Sc2Ge2O5 (P-3m1); GW (G0W0@PBE); calculated energy gap: 1.43 eV
polar orthorhombic zirconium(IV) oxide, -2% biaxial strain in the (001) plane; GGA-PBEsol; cell length a: 5.153 Å; length of lattice vector b: 4.953 Å; unit-cell parameter c: 5.145 Å; mass per unit volume: 6.232 g/cc; mean NN distance: 2.052 Å; shortest Zr nearest-neighbour distance: 2.019 Å [experiment: ZrO2 (Pca21): a = 5.26, b = 5.068, c = 5.077 Å (diffraction, on the paper's own axes); unstrained ZrO2 (baddeleyite, P21/c): density = 5.826 g/cm³]
Ga2AlAs3 (No. 156), on the lattice of In2AlAs3; HSE06+D3(BJ); calculated energy gap: 0.28 eV
wurtzite cadmium(II) selenide (No. 186); PET-OMAD-S (machine-learned potential) (remark: without LO-TO splitting); top zone-centre optical mode: 184 cm-1
cubic perovskite lead metastannate; HSE06@PBE; calculated direct gap E_g,dir: 4.387 eV [experiment: PbSnO3 (Fd-3m): band gap = 2.8 eV (powder, UV-vis diffuse reflectance)]
MoWO5 (No. 107); MACE-MPA-0 (machine-learned potential); wavenumber of the lowest-lying optical phonon at the Brillouin zone centre (negative if imaginary): -108.2 cm-1
Ca2MgPbGe2 (No. 115); revPBE; ΔE_f: -0.27 eV/atom
B8 baria, +1% biaxial strain in the (0001) plane, other dimensions held; r²SCAN (remark: without LO-TO splitting); top zone-centre optical mode: 423 cm-1 [experiment: unstrained BaO (Fm-3m): highest zone-centre phonon = 146 cm⁻¹ (infrared TO mode)]
Mg3MnO4 (No. 221); GGA-PBEsol; magnetic moment: 0.00 μB per atom
GeSi2 (No. 15), -1.2% biaxial strain in the (001) plane; GGA-PBE; calculated direct gap E_g,dir: 0.646 eV
TaNbAl6 (No. 65); GGA-PBEsol; DOS within ~0.2 eV of E_F: 0.136 states/eV per atom; G_VRH: 110.3 GPa; E_VRH: 260.7 GPa; Poisson's ratio from the Hill-averaged bulk and shear moduli: 0.182; aggregate compressional wave velocity V_P: 6.997 km s⁻¹; speed of sound (shear waves, polycrystal): 4.364 km s⁻¹
Sn5S2SeTe2 (I4mm), on the lattice of Pb5S2SeTe2; MS2; direction-averaged hole mass m_h (harmonic mean): 0.449 m0
Ti4C3N (No. 166), -2.25% biaxial strain in the (0001) plane; GFN1-xTB (tight binding); elastic strain energy: 15.04 meV/atom; half-trace of the in-plane stress tensor (compression negative): -11.62 GPa
InAl2N3 (No. 36), +1% biaxial strain in the (001) plane; r²SCAN; direction-averaged hole mass m_h (harmonic mean): 0.632 m0; elastic strain energy: 2.785 meV/atom; half-trace of the in-plane stress tensor (compression negative): 3.913 GPa
Nb2S2SeTe (No. 156), P3m1 order with 8% unlike pairs; GGA-PBEsol (remark: doubtful: it includes the strain energy of another functional's geometry); total energy minus that of the P3m1 configuration in which 23% of pairs are unlike: -19.69 meV/atom
sodium bismuth disulfide (NaBiS2) (No. 123); PW91; ΔE_f: -0.68 eV/atom
HfZr2TiO8 (No. 21); MACE-MPA-0 (machine-learned potential); cell volume per atom: 14.0 Å3/atom
GaAl3O6 (R3), +1.8% shear strain between [11-20] and [0001]; GGA-PBE (remark: doubtful); direction-averaged hole mass m_h (harmonic mean): 1.757 m0
SnZrS2Se2, ultrathin sheet, on the lattice of SnPtS2Se2; WC; workfunction: 5.92 eV
Ca2Fe21B6 (Fm-3m); GGA-PBE; ΔE_f: -0.07 eV/atom
CuIn (No. 166), at 5 GPa; GGA-PBE; cell length a: 3.097 Å; unit-cell parameter c: 12.56 Å; mass per unit volume: 8.514 g/cc; mean NN distance: 2.753 Å; shortest In nearest-neighbour distance: 2.753 Å; longest In–neighbour distance in the first coordination sphere: 2.753 Å
alpha-AlF3 (R-3c), +3% biaxial strain in the (0001) plane; GW (G0W0@PBEsol); calculated direct gap E_g,dir: 12.24 eV [experiment: unstrained AlF3 (R-3c): band gap = 11.0 eV (approximate value)]
SbNi2AlO6 (R3); DFT-LDA; maximum local spin moment: 1.410 μB
EuFe2PAs (I4mm), -2.4% uniaxial strain along [100]; GGA-PBE; maximum local spin moment: 6.497 μB; elastic strain energy: 4.844 meV/atom; uniaxial tensile stress (negative in compression): -3.945 GPa
SnSi5C6 (P3m1), -3% uniaxial strain along [11-20]; GFN1-xTB (tight binding); direction-averaged hole mass m_h (harmonic mean): 1.160 m0; elastic strain energy: 11.86 meV/atom; uniaxial tensile stress (negative in compression): -11.04 GPa
lithium metagallate (LiGaO2) (No. 74); GGA-PBE (remark: doubtful: it includes the strain energy of another functional's geometry); ΔE_f: -1.83 eV/atom
CoRhNi2Cu2 (Pmm2); GGA-PBEsol; calculated energy gap: 0.00 eV
indium(II) telluride (InTe), ultrathin sheet; DFT-LDA; calculated direct gap E_g,dir: 1.303 eV
barium carbonate (BaCO3) (No. 62); GGA-PBE; direction-averaged hole mass m_h (harmonic mean): 2.306 m0
lead zirconate titanate 50/50 (Pb2ZrTiO6) (No. 160); SevenNet-0 (machine-learned potential); cell volume per atom: 14.0 Å3/atom
BaFe2P2 (No. 139); PBEsol+SOC; DOS within ~0.2 eV of E_F: 0.513 states/eV per atom
Hg3S2Se (P31m); PET-OMat-S (machine-learned potential); elastic constant C44: 13.29 GPa; Poisson's ratio from the Hill-averaged bulk and shear moduli: 0.351; aggregate compressional wave velocity V_P: 2.999 km s⁻¹; speed of sound (shear waves, polycrystal): 1.439 km s⁻¹; θ_D^el: 158.1 K